Calculated properties

Q: What does BEEF-vdW give for AlGaTe₃ (Cmc2₁, No. 36) (remark: doubtful)?
A: The average electron effective mass is 0.30 mₑ.

Q: What does GGA-PBEsol give for double perovskite Ba₂ScTaO₆?
A: The static dielectric constant κ is 43.2.

Q: What does r²SCAN give for TiO₃ (P6₃22, No. 182) (on the lattice of IrO3)?
A: The mean NN distance is 1.890 angstrom and the mean bond length between the Ti site and its 6 nearest neighbours is 1.890 angstrom.

Task: estimate the LDA result for MgGeN₂ (I4̄2d, No. 122).
Answer: reciprocal of the direction-averaged inverse hole effective mass 0.565 mₑ

Task: estimate the GGA-PBEsol result for FeN2 (Pnnm) (on the lattice of RuN2) (remark: without LO-TO splitting).
Answer: ω_max(Γ) 1039 cm-1

Q: What does MGGAC give for Ir₂Co₅NiGe₄ (Fmm2, No. 42)?
A: The density of electronic states g(E) within roughly 0.4 eV on either side of the Fermi level is 0.436 states/eV per atom, the near-EF spin polarization is -49.86 % and the largest local magnetic moment (spin contribution) is 1.590 μ_B.

Task: estimate the SevenNet-l3i5 (machine-learned potential) result for SnP3 (R-3m).
Answer: cell volume per atom 21.7 Å^3/atom
Experiment gives it a volume of 20.65 Å³/atom (diffraction).

Task: estimate the GGA-PBEsol result for LiAgIn₂S₄ (I4̄, No. 82).
Answer: cell volume per atom 23.1 Å^3/atom

Q: What does GGA-PBEsol give for InAuSb₂ (P4̄m2, No. 115) (on the lattice of InGaSb2) (remark: without LO-TO splitting)?
A: The ω_max(Γ) is 167 cm-1.

Task: estimate the HSE result for WRh4 (I4/mmm).
Answer: cell volume per atom 14.0 Å^3/atom

Q: What does LDA give for HfZrCN (P4/mmm, No. 123) (remark: without LO-TO splitting)?
A: The ω_max(Γ) is 562 cm-1.

Task: estimate the r²SCAN+D3(BJ)-ATM result for Cd₃TiRh₄ (P4/mmm, No. 123).
Answer: cell volume per atom 15.6 Å^3/atom

Q: What does EAM (force field) give for TiAl₇ (Fm3̄m, No. 225)?
A: The arithmetic mean of the Voigt and Reuss shear moduli is 22.72 GPa, the VRH Young's modulus is 60.88 GPa, the C11 is 87.57 GPa, the C12 is 51.37 GPa, the C44 is 26.44 GPa and the polycrystalline Poisson's ratio ν (Hill average) is 0.340.

Q: What does GGA-PBEsol give for CsNaS (P4₂/mmc, No. 131)?
A: The heat of formation is -0.87 eV/atom.

Q: What does HSE12 give for LaPtSbO₆ (P312, No. 149) (+1.6% biaxial strain in the (0001) plane, other dimensions held)?
A: The theoretical minimum vertical band gap is 4.617 eV.

Q: What does LAK give for MnNi₃S₄ (P4̄3m, No. 215) (remark: doubtful: it includes the strain energy of another functional's geometry)?
A: The heat of formation is -0.46 eV/atom.